compound; space group; measured; functional; remark; volume per atom [Å³/atom]
LaCuSO; R3m; LaCuSO (P4/nmm): volume = 17.00 Å³/atom (diffraction); r²SCAN; -; 22.6
Sc4Hf3Zr3Co4; P-1; -; GGA-PBEsol; -; 18.7
Rb2Na4AsP; Pmm2; -; r²SCAN; -; 30.9
weberite-type Y3TaO7; C2221; volume = 13.17 Å³/atom (diffraction); GGA-PBEsol; -; 13.1
MgZn2S2Se; Imm2; -; r²SCAN+D3(BJ)-ATM; -; 21.4
Sr2TiSnO6; Fm-3m; -; rigid-ion Morse (force field); -; 12.7
Ti4Cu5Ag; Cmmm; -; EAM (force field); doubtful: it relaxed to a cell whose proportions differ from the given one's by over 8%; 14.9
AlIn4GaSe6; Cm; -; r²SCAN+D3(BJ); -; 27.9
AuSn3Sb; P21/c; -; GGA-PBEsol; -; 26.7
InSnSb; P3m1; -; r²SCAN; -; 29.4
PbSnSTe; Cm; -; PET-OMat-S (machine-learned potential); -; 30.5
V4Mn7NiGa4; P-43m; -; r²SCAN; doubtful; 13.5
In3Al2P2As3; Cm; -; HSE; -; 25.0
CaBiSbO6; P312; -; r²SCAN; -; 14.1
Mg6Zn2Se5STe2; Fmm2; -; GGA-PBEsol; -; 26.2
Hf4CN; I41md; -; PET-MAD-S 1.6 (machine-learned potential); -; 15.7
NaLi3Ti4Ir4Sn4; P-43m; -; HSE; -; 15.6
Cd2Sc3Ag; P4/mmm; -; GGA-PBEsol; -; 20.6
BaRh2Zn; R3m; -; PET-OMat-S (machine-learned potential); -; 23.8
Ti2TaGe6; C222; -; GGA-PBEsol; -; 15.6
HfZr4CN4; Imm2; -; GGA-PBEsol; -; 11.9
MoPt; P4/mmm; -; GGA-PBEsol; -; 14.9
Li3TaNb2Co3Al3; Cc; -; GGA-PBEsol; -; 13.3
CsCl-type LuCd; Pm-3m; -; r²SCAN; -; 24.2